DFT results

LDA run on WMoC (10-10) (P-3m1, #164), 10.5 Å thick finished: density of states N(E) averaged over approximately EF ± 0.2 eV = 0.647 states/eV per atom
r2SCAN+SOC run on La4RuIr (Cmmm) finished: density of states N(E) averaged over approximately EF ± 0.2 eV = 0.643 states/eV per atom
WC run on VW2Ge3Si3 (110) (I4mm, #107), 9.1 Å thick finished: density of states N(E) averaged over approximately EF ± 0.2 eV = 0.672 states/eV per atom
PBEsol run on Sr6RhSb2 (10-10) (P-62m, #189), 7.5 Å thick finished: density of states N(E) averaged over approximately EF ± 0.2 eV = 0.556 states/eV per atom
r²SCAN run on IrRh2Zn (100) (I-4m2, #119), 5.7 Å thick finished: density of states N(E) averaged over approximately EF ± 0.2 eV = 1.099 states/eV per atom
HSE06 run on Au5Ag4Al (P4/mmm) finished: density of states N(E) averaged over approximately EF ± 0.2 eV = 0.237 states/eV per atom
optB86b-vdW run on SnTe5 (100) (P2/m, #10), 16.4 Å thick finished: density of states N(E) averaged over approximately EF ± 0.2 eV = 0.748 states/eV per atom
r²SCAN run on TiGaAl (I41/amd), (001) surface, 12.0 Å film finished: density of states N(E) averaged over approximately EF ± 0.2 eV = 0.443 states/eV per atom
HSE06 run on MnIr3Al2 (10-10) (P-3m1, #164), 7.3 Å thick finished: density of states N(E) averaged over approximately EF ± 0.2 eV = 0.367 states/eV per atom, spin polarization ratio near the Fermi energy = 21.15 %, largest atomic spin magnetic moment = 4.011 μB
BLYP run on CoNi5 (P4/mmm), (101) surface, 11.9 Å film finished: density of states N(E) averaged over approximately EF ± 0.2 eV = 1.401 states/eV per atom, spin polarization ratio near the Fermi energy = -78.35 %, largest atomic spin magnetic moment = 1.795 μB
LDA run on TiNbWAl (F-43m, #216) finished: density of states N(E) averaged over approximately EF ± 0.2 eV = 0.350 states/eV per atom, mean Fermi velocity ⟨vF⟩ = 1.934 10⁵ m/s
HSE06 run on FeB (Cmcm, #63) finished: density of states N(E) averaged over approximately EF ± 0.2 eV = 0.264 states/eV per atom, spin polarization ratio near the Fermi energy = -35.80 %, largest atomic spin magnetic moment = 2.379 μB [lab value: FeB (Pnma): ordered moment 1.1 μB (for Fe, 4 K, magnetisation)]
r²SCAN run on Ti4CuGa5 (110) (P4/m, #83), 4.4 Å thick finished: density of states N(E) averaged over approximately EF ± 0.2 eV = 1.097 states/eV per atom
r2SCAN+SOC run on Y3RhPd2InSn2 (110) (Amm2, #38), 3.6 Å thick (remark: doubtful) finished: density of states N(E) averaged over approximately EF ± 0.2 eV = 0.705 states/eV per atom
PBEsol run on Sr4Sb2N, (100) film, about 10 Å thick, orientation given in the ordered crystal's axes, with phosphorus in place of the outermost antimony finished: density of states N(E) averaged over approximately EF ± 0.2 eV = 1.048 states/eV per atom
PBEsol+SOC run on TiNb2V (110) (F-43m, #216), 4.5 Å thick finished: density of states N(E) averaged over approximately EF ± 0.2 eV = 1.645 states/eV per atom, largest atomic spin magnetic moment = 1.108 μB, magnitude of the largest atomic orbital magnetic moment = 0.023 μB
PBEsol run on MoCo3Ni4 (I4/mmm, #139) finished: density of states N(E) averaged over approximately EF ± 0.2 eV = 1.156 states/eV per atom, spin polarization ratio near the Fermi energy = -36.00 %, polycrystalline shear modulus in the Voigt-Reuss-Hill approximation = 114.5 GPa, aggregate Young's modulus Y (VRH) = 297.6 GPa, C11 = 346.8 GPa, C12 = 210.2 GPa
PBEsol run on Sc3BC3, (110) film, about 12 Å thick, orientation given in the ordered crystal's axes, with magnesium in place of the outermost scandium finished: density of states N(E) averaged over approximately EF ± 0.2 eV = 0.390 states/eV per atom
r²SCAN run on MnPd8 (110) (I4/mmm, #139), 11.6 Å thick finished: density of states N(E) averaged over approximately EF ± 0.2 eV = 0.977 states/eV per atom, spin polarization ratio near the Fermi energy = -21.55 %, largest atomic spin magnetic moment = 4.110 μB
r2SCAN+SOC run on HfTi3C2N2 (P4mm), (110) surface, 10.9 Å film finished: density of states N(E) averaged over approximately EF ± 0.2 eV = 0.268 states/eV per atom
MS1 run on Y2HfN3 (I4/mmm) finished: density of states N(E) averaged over approximately EF ± 0.2 eV = 0.177 states/eV per atom
r²SCAN run on LaRu2NiGa4 (R-3m), (10-10) surface, 6.0 Å film finished: density of states N(E) averaged over approximately EF ± 0.2 eV = 0.610 states/eV per atom
PBEsol run on Hf4AlC2Se (11-20) (P-6m2, #187), 5.0 Å thick finished: density of states N(E) averaged over approximately EF ± 0.2 eV = 0.640 states/eV per atom
optB88-vdW run on Hf2ZrIn3 (010) (Cmmm, #65), 6.6 Å thick finished: density of states N(E) averaged over approximately EF ± 0.2 eV = 1.071 states/eV per atom